Computed values

PET-OMat-S (machine-learned potential) gives Ni2MoIrSi4 (No. 6) (remark: without LO-TO splitting) a highest optical phonon frequency at Γ of 424 cm⁻¹.

LDA predicts that WMoO6 (P4cc) (-1% biaxial strain in the (001) plane) (remark: doubtful: the result may have an error that comes from the set-up or the analysis) has an electron effective mass m* of 0.24 m₀.

PBEsol predicts that SnC2 (No. 164) has a density of 6.108 g/cc, an average nearest-neighbor distance of 1.680 angstrom, a lattice parameter a of 3.308 angstrom, a cell length c of 8.187 angstrom and a mean Sn-site bond distance (CN = 3) of 2.120 angstrom.

PBE predicts that Pd4VSi (Pmmn) (remark: not the ground state) has a magnetic moment of 0.26 μB per atom.

r2SCAN gives a 2D slab of Bi2Te2Se (both in-plane lattice constants changed by +1.5%) an ionization potential (IP) of 5.78 eV.

GLLB-SC predicts that ordered Hf0.5Zr0.5O2 (No. 115) ([110]–[001] shear strain: +3.38%) has a calculated lowest direct bandgap of 7.483 eV.

PBEsol gives VGaC2 (No. 186) a lattice parameter a of 3.295 angstrom, a cell length c of 10.00 angstrom, a density of 5.110 g/cc and an average nearest-neighbor distance of 1.908 angstrom.

PBE gives Mn2Rh2SbBi3 (Pm) a lattice parameter a of 5.406 angstrom, a unit-cell parameter b of 4.346 angstrom, a cell length c of 7.546 angstrom, a density of 9.971 g/cc, an average nearest-neighbor distance of 2.728 angstrom and a conventional unit cell angle β of 90.00 degrees.

GLLB-SC predicts that SnSi2Ge3 (No. 44) (under uniaxial strain of -1% in the [010] direction) has a calculated lowest direct bandgap of 0.860 eV.

MS2 gives AlBN2 (No. 187) (0.5 GPa) (remark: doubtful) a directional harmonic mean hole mass ⟨1/mh*⟩⁻¹ of 1.845 m₀.

optB88-vdW gives MoZrSr2O6 (No. 123) a density of states within about 0.2 eV of the Fermi energy of 0.276 states/eV per atom.

SevenNet-0 (machine-learned potential) gives MoCoNiSi6 (P3m1) an elastic constant C44 of 43.95 GPa.

LDA gives Cs2SiF6 (Fm-3m) an atomic volume of 17.8 A^3/atom. Measurements on it find a volume of 19.52 Å³/atom (diffraction).

PBEsol predicts that spinel Si3N4 (biaxially strained by +1.6% in the (001) plane) has a density of 3.938 g/cc, an average nearest-neighbor distance of 1.812 angstrom, a shortest N–X distance (X in the first shell) of 1.789 angstrom, a distance from N to its farthest first-shell neighbor of 1.903 angstrom and a strain along the (001) plane normal of -1.135 %. Measurements on Si3N4 (cubic spinel, Fd-3m) find a density of 3.93 g/cm³ (approximate, high-pressure phase metastable at ambient pressure).

PBEsol gives CoMnN (No. 62) a calculated Eg of 0.00 eV.

PET-MAD-S 1.6 (machine-learned potential) predicts that AgKSiF6 (No. 216) has a speed of sound (longitudinal, polycrystalline) of 4.371 km/s, a speed of sound (shear waves, polycrystal) of 1.834 km/s and a Debye characteristic temperature from elastic data of 248.4 K.

PBE gives ordered CaZr0.5Ti0.5O3 (No. 99) an electron effective mass m* of 0.79 m₀.

PBEsol predicts that GaAl7As8 (C2/m) (-1.5% uniaxial strain along [100]) has a distance from Al to its farthest first-shell neighbor of 2.950 angstrom and an average transverse strain of 0.403 %.

PBE predicts that Hf2Ni2GeSi3 (Pm) has a shortest Si–X distance (X in the first shell) of 2.305 angstrom and a distance from Si to its farthest first-shell neighbor of 2.367 angstrom.

MACE-MPA-0 (machine-learned potential) gives Ni5Pd3CoFe3 (No. 25) a lowest zone-center optical phonon frequency (negative if imaginary) of 92.74 cm⁻¹.

PBEsol gives HfNbCN (P3m1) a formation energy of -0.85 eV/atom.

PBEsol predicts that hexagonal GeO2 (biaxially strained by +1.5% in the (11-20) plane) has an electron effective mass m* of 0.42 m₀.

GFN1-xTB (tight binding) predicts that ordered Ge0.125Si0.875 (No. 115) (remark: without LO-TO splitting) has a highest optical phonon frequency at Γ of 440 cm⁻¹.

PET-OMat-S (machine-learned potential) gives AlScO3 (No. 12) (biaxially strained by +1.5% in the (001) plane) an atomic volume of 11.8 A^3/atom. Measurements on unstrained AlScO3 (Pnma) find a volume of 9.30 Å³/atom (283 K, diffraction).

PET-MAD-S 1.6 (machine-learned potential) predicts that Mo2NbV2C5 (No. 139) has a lowest zone-center optical phonon frequency (negative if imaginary) of -127.9 cm⁻¹.

PBEsol gives K2CoSe2 (Ibam) (spins alternating (001) planes) a magnetic moment of 0.00 μB per atom.

r2SCAN+D3(BJ) gives GaS (No. 187) (biaxially strained by -1.5% in the (0001) plane) an energy difference ΔE with respect to the unstrained lattice of 4.885 meV per atom and a ⟨σ∥⟩ (tension positive) of -2.396 GPa.

PBE predicts that ReO3-type WO3 (-3% [110] uniaxial strain, lateral dimensions fixed) (remark: without LO-TO splitting) has a highest optical phonon frequency at Γ of 647 cm⁻¹.

LDA gives CuAl (No. 187) (under uniaxial strain of +1% in the [1-100] direction) an atomic volume of 12.8 A^3/atom. Experiment gives unstrained CuAl (C2/m) a volume of 14.03 Å³/atom (diffraction).

GW (G₀W₀@PBEsol) gives ZrBaO3 (No. 140) (under uniaxial strain of -1.5% in the [001] direction) a calculated Eg of 4.75 eV. In experiments on unstrained ZrBaO3 (cubic perovskite, Pm-3m), the band gap is 5.3 eV.

PBEsol predicts that a sheet of CdZnCl4 has a formation energy of -1.14 eV/atom.

PBEsol gives AlIr2W (No. 225) a density of 16.84 g/cc, an average nearest-neighbor distance of 2.671 angstrom, a lattice parameter a of 6.169 angstrom and a mean Ir-site bond distance (CN = 8) of 2.671 angstrom.